DFT results

HfTa2C3 [P-3m1]
functional: GGA-PBEsol
volume: 11.3 Å³/atom

KGdSiS4 [P21/m, no. 11]
functional: an estimate of Ce³⁺'s light (r²SCAN+U ΔSCF and a learned potential's force constants)
estimated Stokes shift of Ce³⁺: 0.22 eV
estimated width of each of Ce³⁺'s two emission bands at 300 K: 185 meV

Ru2B3 [P63/mmc], (0001) surface, sites: 1
functional: RPA, on RPBE's structures
adsorption energy of H in the RPA: -0.99 eV
adsorption energy of CO in the RPA: -1.31 eV
adsorption energy of H less that of CO in the RPA: 0.32 eV

Bi2AsS2 [C2/m, no. 12]
functional: rev-vdW-DF2
calculated band gap: 0.20 eV

Cs2PbO3 [Cmcm]
functional: r²SCAN
volume: 22.6 Å³/atom

pyrochlore Y2Ti2O7
functional: r²SCAN
energy of formation: -3.65 eV/atom
measured: formation enthalpy = -3874 kJ/mol, or -3.65 eV/atom (298 K)

α-WSi2(103) surface
functional: GGA-PBEsol
surface energy: 2.67 J/m2

Hf2S [P63/mmc, no. 194]
functional: r²SCAN+rVV10
bulk modulus: 143 GPa

Sr8ZnMn3Ge8O4S24 [I-4, no. 82]
functional: HSE
calculated band gap with spin-orbit coupling: 3.37 eV

Sn15RuTe16 [R3m, no. 160]
functional: r²SCAN+rVV10
net moment: 0.00 μB/atom

MgSc2S4 [Fd-3m]
functional: r²SCAN+rVV10
net moment: 0.00 μB/atom

tetragonal Fe2B [I4/mcm], (310) surface
functional: r²SCAN
work function: 4.40 eV
measured: Fe2B (I4/mcm): work function = 3.3 eV

La4Sn3 [I-43d, no. 220]
functional: r²SCAN+rVV10
bulk modulus: 51 GPa

Fe6Ge2B [P-62m, no. 189], double counting: fixed, kelvin: 600
functional: r²SCAN+DMFT at 600 K with a fixed double counting, paramagnetic
paramagnet's gap by DMFT: 0.0 eV

Ti2W(01-11) surface [P-3m1, no. 164]
functional: r²SCAN
work function: 4.54 eV

Ba2MgB6O12 [R-3, no. 148]
functional: r²SCAN
energy of formation: -2.87 eV/atom